DFT results

Li5Ge2 [Immm] by DFT (PBE) → volume 18.2 A^3/atom
LaY2GaO6 [Cmc21] by r²SCANh → volume 14.0 A^3/atom
Sn<sub>2</sub>Li<sub>2</sub>CsGe<sub>2</sub> [R-3m, #166] by r2SCAN meta-GGA → volume 26.9 A^3/atom
MnNbGe [P-62m, #189] by DFT (PBE) → volume 14.9 A^3/atom; vs experiment: volume 14.94 Å³/atom (diffraction)
NiCeB<sub>4</sub> [Cmmm, #65] by r2SCAN meta-GGA → volume 10.1 A^3/atom
GdNi2Ge2 [I4/mmm] by r2SCAN meta-GGA → volume 16.1 A^3/atom
Ba4NF5 [P2/m] by HSE06 hybrid DFT → volume 21.3 A^3/atom
Au<sub>4</sub>BaGe<sub>4</sub> [I4/m, #87], ISPIN = 1 by r2SCAN meta-GGA → volume 23.0 A^3/atom
(C2H8N)2(Br2)Br2 [Pmna] by r²SCAN+rVV10 → volume 11.7 A^3/atom
OsAsTe [P21] by r2SCAN meta-GGA → volume 20.1 A^3/atom
NaCs<sub>2</sub>AsO<sub>4</sub> [P2<sub>1</sub>/m, #11] by r2SCAN meta-GGA → volume 19.3 A^3/atom; vs experiment: volume 19.27 Å³/atom (diffraction)
YMn2O5(OH) [Cm] by r²SCAN+rVV10 → volume 10.1 A^3/atom
KCu4AsSe [R3m] by DFT-LDA → volume 16.8 A^3/atom
V<sub>2</sub>Sr<sub>4</sub>Ba<sub>3</sub>O<sub>11</sub> [I4/mmm, #139] by r²SCAN+U+rVV10 → volume 15.6 A^3/atom
K2CaH4 [I4/mmm] by r2SCAN meta-GGA → volume 19.6 A^3/atom
VBa<sub>2</sub>SeS<sub>4</sub> [P-1, #2] by r²SCAN+rVV10 → volume 27.6 A^3/atom